First-principles data

Q: What does HSE give for Ca2In6Cd (P-3m1) (on the lattice of Sr2In6Cd)?
A: The theoretical E_gap is 0.00 eV.

Q: What does r²SCAN give for tetragonal sodium aluminum hydride Na2AlH5 (P4/mmm) (+2.4% biaxial strain parallel to (110))?
A: The electron band mass is 0.45 m_0.

Task: estimate the SevenNet-0 (machine-learned potential) result for SrRhCl6 (R-3m).
Answer: volume 29.3 Å³ per atom

Q: What does HSE give for tetragonal manganese copper sulfide MnCu4S5 (I-4) (-1% biaxial strain parallel to (001))?
A: The density of states N(E) averaged over approximately EF ± 0.2 eV is 0.249 states/eV per atom, the electron spin polarization in an energy window around EF is 96.51 % and the maximum spin magnetic moment on a single atom is 3.266 Bohr magnetons.

Q: What does PBEsol+DMFT give for AgKMnTe2 (I-4m2)?
A: The theoretical E_gap is 1.76 eV.

Q: What does r²SCAN give for rhombohedral nickel platinum oxide NiPtO3 (R-3)?
A: The electron band mass is 3.18 m_0.

Q: What does MACE-MPA-0 (machine-learned potential) give for monoclinic Ni-Pd compound NiPd5 (C2/m)?
A: The heat of formation is 0.03 eV per atom.

Task: estimate the HSE06+D3 result for C8H8N2Se2 (C2/c) (at 3 GPa).
Answer: electron band mass 0.81 m_0

Q: What does GGA-PBEsol give for monoclinic SnSiO4 (Cc)?
A: The volume is 16.6 Å³ per atom.

Q: What does PBEsol+U give for triclinic Li4MnVAs3O12 (P1) (remark: doubtful)?
A: The hole eff. mass (directional harmonic avg.) is 6.171 m_0.

Task: estimate the GGA-PBEsol result for monoclinic Ni-Cu-Al-Sn compound Ni2Cu4Al7Sn (Pm).
Answer: heat of formation -0.24 eV per atom

Task: estimate the GGA-PBEsol result for Cr (Pm-3n).
Answer: volume 11.3 Å³ per atom
Experiment gives Cr (Im-3m) a volume of 11.99 Å³/atom (diffraction).

Task: estimate the r²SCAN result for rhombohedral cadmium magnesium telluride Cd3Mg5Te8 (R3m).
Answer: theoretical E_gap 1.82 eV

Q: What does GGA-PBEsol give for BaPbTa2S6 (P4/mmm)?
A: The heat of formation is -1.06 eV per atom.

Task: estimate the r2SCAN+D3(BJ) result for monoclinic C14H20CuF12N2O2 (P2/c) (under an applied pressure of 1.5 GPa).
Answer: volume 8.6 Å³ per atom
In the lab, C14H20CuF12N2O2 (P2/c) at ambient pressure shows a volume of 10.31 Å³/atom (295 K, diffraction).

Task: estimate the GGA-PBEsol result for rhombohedral Ga4BAs4Sb (R3m).
Answer: density of states N(E) averaged over approximately EF ± 0.2 eV 0.064 states/eV per atom